{"formula": "triclinic SnPb₅O₈", "sg": "P1̄", "xc": "PBE0", "calculated smallest direct gap [eV]": 4.441, "median energy of the optical transitions [eV]": 7.331}
{"formula": "cubic Be₄FeSi", "sg": "F4̄3m", "xc": "B1WC", "calculated smallest direct gap [eV]": 1.640}
{"formula": "monoclinic SnGeSe₂", "sg": "Pm", "case": "ε_[010] = +0.75%, uniaxial", "xc": "SCAN", "calculated smallest direct gap [eV]": 1.037}
{"formula": "triclinic C₈H₉BrN₂O₃", "sg": "P1̄", "xc": "r2SCAN+D3(BJ)", "calculated smallest direct gap [eV]": 3.534}
{"formula": "tetragonal Ba₂La₂O₅", "sg": "P4/mmm", "xc": "HSE06 hybrid DFT", "calculated smallest direct gap [eV]": 3.331}
{"formula": "trigonal ScGaAl₂O₆", "sg": "P3̄m1", "case": "ε_[0001] = -3%, uniaxial", "xc": "PBE0", "calculated smallest direct gap [eV]": 5.982}
{"formula": "monoclinic C₁₀F₈N₂", "sg": "P2₁/c", "xc": "evGW0@r2SCAN", "calculated smallest direct gap [eV]": 6.028}
{"formula": "monoclinic C₈H₁₈N₂Se₄", "sg": "C2/m", "xc": "HSE06+D3", "calculated smallest direct gap [eV]": 2.644}
{"formula": "monoclinic Rb₄ZnCdGeSn", "sg": "Cm", "case": "using the Rb₄ZnCdPbSn cell parameters", "xc": "HSE06 hybrid DFT", "calculated smallest direct gap [eV]": 0.676}
{"formula": "Rh4As4Te3Se", "sg": "R3", "xc": "HSE06 hybrid DFT", "calculated smallest direct gap [eV]": 1.538, "hole mass (harmonic mean over directions) [m_e]": 0.262}
{"formula": "B3 MgSe", "case": "-3% equibiaxial strain in (001)", "xc": "DFT (PBEsol)", "calculated smallest direct gap [eV]": 2.519, "observed": "unstrained MgSe (zinc blende, F-43m): band gap 4.05 eV (300 K)"}
{"formula": "tetragonal CsKCa₂As₂", "sg": "P4mm", "xc": "WC", "calculated smallest direct gap [eV]": 1.405}
{"formula": "γ-TaNO", "case": "shear strain of +2.25% between the [100] and [010] directions", "xc": "M06-HF", "remark": "doubtful: the k-points may have missed a band edge, or a crossing of bands", "calculated smallest direct gap [eV]": 8.996, "observed": "unstrained TaNO (C2/m): smallest direct gap 2.59 eV (powder, optical)"}
{"formula": "orthorhombic YTaN₂O", "sg": "Ima2", "xc": "DD-r2SCANH", "calculated smallest direct gap [eV]": 2.232, "observed": "YTaN2O (alloy, Pnma): band gap 2.1 eV (diffuse reflectance)"}
{"formula": "orthorhombic B₄BiAsSb₂", "sg": "Amm2", "case": "-0.8% equibiaxial strain in (001)", "xc": "evGW0@r2SCAN", "calculated smallest direct gap [eV]": 1.094, "median energy of the optical transitions [eV]": 5.385}
{"formula": "tetragonal CaMgSn₂P₄", "sg": "I4̄", "xc": "r2SCAN+D3(BJ)", "calculated smallest direct gap [eV]": 1.643}
{"formula": "monoclinic As₂SSe₂", "sg": "C2/m", "case": "under an applied pressure of 1 GPa", "xc": "rev-vdW-DF2", "calculated smallest direct gap [eV]": 0.616}
{"formula": "C4H6Cl10Ge4", "sg": "P-1", "case": "-0.5% uniaxial strain along [010]", "xc": "HSE06+D3", "calculated smallest direct gap [eV]": 5.394, "energy relative to the unstrained cell [meV/atom]": 0.085, "uniaxial stress, positive in tension [GPa]": -0.065}
{"formula": "orthorhombic CSe₂", "sg": "Cmce", "case": "under an applied pressure of 6 GPa", "xc": "HSE06 hybrid DFT", "calculated smallest direct gap [eV]": 1.681}
{"formula": "tetragonal Zn₅SeTe₄", "sg": "I4̄", "xc": "HSE06@PBE", "calculated smallest direct gap [eV]": 2.157}
{"formula": "monoclinic SiO₂", "sg": "C2/m", "xc": "PBE0", "calculated smallest direct gap [eV]": 8.914, "observed": "SiO2 (P42/mnm): optical gap 8.75 eV (single crystal, 290 K, optical absorption threshold)"}
{"formula": "AlSiSb", "sg": "P-3m1", "xc": "HSE06 hybrid DFT", "remark": "doubtful", "calculated smallest direct gap [eV]": 0.272}
{"formula": "hexagonal CrGe₂", "sg": "P6₂22", "xc": "r2SCAN meta-GGA", "calculated smallest direct gap [eV]": 0.461}
{"formula": "tetragonal BaAl₂TiO₆", "sg": "P4/mmm", "xc": "evGW0@r2SCAN", "calculated smallest direct gap [eV]": 2.112}
{"formula": "Sn3AsO4F3", "sg": "R3", "xc": "HSE06 hybrid DFT", "calculated smallest direct gap [eV]": 4.722}
{"formula": "orthorhombic Ga₂BN₃", "sg": "Imm2", "case": "under an applied pressure of 5 GPa", "xc": "DD-RSH-CAM", "calculated smallest direct gap [eV]": 4.771}
{"formula": "trigonal MgCdZn₂O₄", "sg": "P3m1", "xc": "HSE06@PBE", "calculated smallest direct gap [eV]": 1.975}
{"formula": "rhombohedral Hg₂Pb₃SSe₄", "sg": "R3m", "xc": "r2SCANh", "calculated smallest direct gap [eV]": 1.043}
{"formula": "PbHfS3", "sg": "R3c", "case": "-2.4% biaxial strain in the (0001) plane", "xc": "DFT-LDA", "calculated smallest direct gap [eV]": 1.131}
{"formula": "monoclinic Cd₃Hg₃SSe₅", "sg": "Cm", "xc": "HSE06 hybrid DFT", "calculated smallest direct gap [eV]": 0.652}
{"formula": "monoclinic C₆H₂Cl₂O₄", "sg": "P2₁/c", "case": "+1% equibiaxial strain in (001)", "xc": "HSE06+D3", "calculated smallest direct gap [eV]": 2.059, "energy relative to the unstrained cell [meV/atom]": 0.124, "mean in-plane stress, positive in tension [GPa]": 0.088}
{"formula": "monoclinic Na₂YSbO₄", "sg": "P2/m", "xc": "DD-PBE0", "calculated smallest direct gap [eV]": 3.101}